Calculated properties

Crystal & Space group & Case & Functional & Volume per atom [Å^3/atom] & experiment \\
\hline
delafossite copper indium oxide & - & - & PET-OMat-S (machine-learned potential) & 14.2 & volume = 13.60 Å³/atom (diffraction) \\
argutite (germanium oxide) & - & 3 GPa & GGA-PBEsol & 9.3 & GeO2 (P42/mnm) at ambient pressure: volume = 9.20 Å³/atom (diffraction) \\
HfMoNi & Imma & - & GGA-PBEsol & 15.5 & - \\
Ag$_2$IBr & P4/mmm & - & PET-OMat-S (machine-learned potential) & 27.1 & - \\
B2 TiPt & - & - & BLYP & 16.8 & volume = 16.26 Å³/atom (diffraction) \\
TiNb$_2$MoN$_4$ & P3m1 & - & GGA-PBEsol & 10.2 & - \\
FePd$_3$B$_4$ & Cm & - & GGA-PBEsol & 10.0 & - \\
InB3Al2N6 & P3m1 & - & PET-OMAD-S (machine-learned potential) & 8.9 & - \\
InGaPBi & Pmm2 & - & GGA-PBE & 29.7 & - \\
KFeCrF6 & Imma & - & PBE+U & 16.0 & - \\
umangite (Cu$_3$Se$_2$) & - & - & PET-MAD-S 1.6 (machine-learned potential) & 17.3 & volume = 17.54 Å³/atom (diffraction) \\
Ga4PSb3 & Pmm2 & - & PET-MAD-S 1.6 (machine-learned potential) & 26.5 & - \\
SnMgO$_2$ & Pm & - & MACE-MPA-0 (machine-learned potential) & 16.8 & - \\
NaCl-type indium(II) telluride & - & 2 GPa & GGA-PBEsol & 27.9 & InTe (Fm-3m) at ambient pressure: volume = 29.22 Å³/atom (diffraction) \\
Li$_2$GaVO$_4$ & C2/m & - & GGA-PBEsol & 8.8 & - \\
copper dioxide (CuO$_2$) & Fd$\bar{3}$m & - & GGA-PBE & 11.8 & CuO2 (Fmmm): volume = 18.93 Å³/atom (diffraction) \\
copper indium selenide (CuInSe$_2$) & Pmn2$_1$ & - & MACE-MPA-0 (machine-learned potential) & 25.6 & CuInSe2 (I-42d): volume = 24.24 Å³/atom (diffraction) \\
AuFeP & P$\bar{6}$2m & - & GGA-PBE & 15.4 & - \\
Nb$_2$Mo$_2$Se$_5$S & Pm & +0.8% biaxial strain parallel to (001) & GGA-PBE & 19.8 & - \\
CdHgZn$_2$Se$_4$ & P3m1 & +1% biaxial strain parallel to (11$\bar{2}$0) & Stillinger-Weber (force field) & 25.5 & - \\
Mg$_2$SnSiN$_4$ & I$\bar{4}$ & - & GGA-PBEsol & 12.2 & - \\
MgZnGe$_2$O$_6$ & R3 & uniaxial strain ∥ [0001]: +1.6% & SevenNet-0 (machine-learned potential) & 10.3 & - \\
Pt2Al3 & P-3m1 & at 10 GPa & MEAM (force field) & 15.4 & - \\
AuCu3-type LaBi$_3$ & - & - & GGA-PBE & 31.7 & - \\